Computed values

Formula, Space group, Case, Method, Remark, Result, experiment
rhombohedral Mg₂ScSbO₆, R3, neutral point defect V_Sb, r2SCAN+rVV10, -, vacancy-induced Δμ_tot 1 μB, -
hexagonal Sr₃Rh(CN)₃, P6₃/m, -, DFT-r2SCAN, -, formation enthalpy -0.74 eV atom⁻¹, -
orthorhombic Co₃B, Pnma, -, DFT-r2SCAN, -, D_calc 8.43 g/cm3; signed distance to the hull of all other phases (positive above) 36 meV atom⁻¹; crystal binding energy relative to isolated atoms 5.20 eV atom⁻¹; N(EF) 0.78 per eV per atom, "density = 8.13 g/cm³ (orthorhombic, theoretical density)"
tetragonal Mo₃Si₄(001) surface, I4/mmm, -, DFT-r2SCAN, -, surface energy 2.36 J m-2, -
monoclinic Co₅Ni₂, C2/m, -, DFT-r2SCAN, -, area-averaged γ of the equilibrium crystal shape (ECS) 2.375 J m-2; ECS flatness 1.01; elongation of the Wulff polyhedron 1.01; sphericity of the equilibrium crystal shape 0.93; E_f of a 5 nm nanoparticle 0.207 eV atom⁻¹, -
rhombohedral ordered Cr₂Ta₁.₈₇₅Nb₀.₁₂₅O₁₁, R3m, -, r2SCAN+rVV10, -, D_calc 4.99 g/cm3; signed distance to the hull of all other phases (positive above) 0 meV atom⁻¹; crystal binding energy relative to isolated atoms 6.06 eV atom⁻¹, -
triclinic Ga₉Sb₈N, P1, -, DFT-r2SCAN, -, formation enthalpy -0.16 eV atom⁻¹, -
chalcopyrite LiGaSe₂, -, -, DFT-HSE06, -, calculated bandgap 3.24 eV, "band gap = 3.3 eV (powder, diffuse reflectance)"
orthorhombic Y₃PtO(041) surface, Cmcm, -, r2SCAN+rVV10, -, vacuum work function 3.27 eV, -
hexagonal Sc₃Zr₂Sb₃, P6₃/mcm, -, DFT-r2SCAN, -, net spin moment 0.00 Bohr magnetons per atom, -
tetragonal BaCuSb₂, P4/nmm, -, r2SCAN+rVV10, -, net spin moment 0.00 Bohr magnetons per atom, -
cubic TiTaTc₂(211) surface, Fm3̄m, -, DFT-r2SCAN, -, surface energy 3.14 J m-2, -
monoclinic RbGdW₂O₈(010) surface, C2/c, -, r2SCAN+U+rVV10, -, semilocal ionization energy 4.82 eV; semi-local DFT electron affinity (EA) 0.69 eV, -
Ba2Zr7O16, R-3, -, DFT-HSE06, -, calculated bandgap 5.46 eV, -
cubic AuSi₁₅C₁₆, I4̄3m, -, DFT-r2SCAN, -, largest atomic magnetic moment 0.33 μB; saturation magnetization 0.00 T; min(E_non-FM) − EFM -34 meV per magnetic atom, -
rhombohedral CsGa₇(0001) surface, R3̄m, -, DFT-r2SCAN, -, surface energy 0.39 J m-2, -
tetragonal ordered Cd₀.₂Zn₀.₈Te, I4̄, -, DFT-r2SCAN, -, K0 48 GPa, -
Y2Co3Al9, Cmcm, -, DFT-r2SCAN, -, atomic volume 15.5 Å3/atom, volume = 15.83 Å³/atom (diffraction)
orthorhombic PrCrThN₃, Imm2, "neutral point defect V_N, N-rich", r2SCAN+rVV10, -, ΔEf 2.88 eV, -
hexagonal ordered Sc₁.₅Al₀.₅N, P6₃/mmc, -, DFT-r2SCAN, -, lowest formation energy of an AB + BA antisite defect pair 2.49 eV, -
rhombohedral Ba₂CuSi, R3m, -, the RPA on formation and cohesion (on r2SCAN's orbitals), -, ACFDT-RPA formation energy -0.28 eV atom⁻¹; atomisation energy per atom within the random phase approximation (RPA) 3.11 eV atom⁻¹, -
orthorhombic CaSnN₂(110) surface, Pna2₁, -, r2SCAN+rVV10, may be polar, surface energy 1.57 J m-2, -
orthorhombic KCuHfS₃, Cmcm, -, DFT-HSE06, -, calculated bandgap 1.69 eV, "band gap = 1.7 eV (powder, diffuse reflectance)"
rhombohedral Rh₂Cu₃, R3̄m, -, DFT-r2SCAN, -, K0 202 GPa, -
Nd3SbTe2, Immm, interstitial O, DFT-r2SCAN, 4f moments left out, binding energy (BE) of one additional O atom 4.16 eV; volume occupied by a single inserted O atom 12.7 Å^3; ΔM_tot of the cell on adding one O atom 0.00 μB, -
tetragonal Zr₄ZnGa₁₀Al, P4mm, -, DFT-PBEsol, -, net spin moment 0.00 Bohr magnetons per atom, -
skutterudite-type NiSb₃, -, -, DFT-r2SCAN, -, rigidity modulus 38 GPa; elastic modulus 99 GPa, -
tetragonal MnCoAl, I4mm, -, DFT-r2SCAN, -, net spin moment 1.67 Bohr magnetons per atom, -
monoclinic ordered Sn₀.₁Si₂.₉N₄, Pm, -, DFT-r2SCAN, -, K0 248 GPa, -
orthorhombic BaMg₅Ag₂, Immm, -, DFT-r2SCAN, -, K0 37 GPa, -
CuNb2Te4, P21/m, -, r2SCAN+rVV10, -, net spin moment 0.00 Bohr magnetons per atom, -
orthorhombic ZnMo₂Re₂S₈, Imm2, -, an optimally tuned hybrid with spin-orbit coupling, -, calculated bandgap 1.59 eV, -